Calculated properties

When MoSSe (P-6m2) (+1% biaxial strain in the (0001) plane) is calculated with PBE+D3(BJ), the calculated bandgap is 0.5 eV. In experiments on MoSSe (P3m1), the optical gap is 1.68 eV (film, 1 layer, photoluminescence).
When trigonal Al2GaScN4 (No. 156) is calculated with GW (G0W0 from PBE), the calculated bandgap is 3.9 eV.
We ran PBEsol on hexagonal YCsO2 (No. 194) (at 3 GPa) and found that its calculated bandgap is 2.8 eV.
We ran r2SCAN on tetragonal Zn4GeSi3N8 (No. 81) and found that its calculated bandgap is 3.6 eV.
When Hf3Zr2C2N3 (R3m) (+1.6% biaxial strain in the (0001) plane) is calculated with r2SCAN, the calculated bandgap is 0.0 eV.
We ran PBE+D3(BJ) on Hf3S3Te2Se (P31m) (-2% uniaxial strain along [11-20]) and found that its calculated bandgap is 0.0 eV.
We ran LDA on rhombohedral In2NAs (No. 160) and found that its calculated bandgap is 0.0 eV.
When rhombohedral Fe3RuSi4 (No. 146) is calculated with mBJ, the calculated bandgap is 0.3 eV.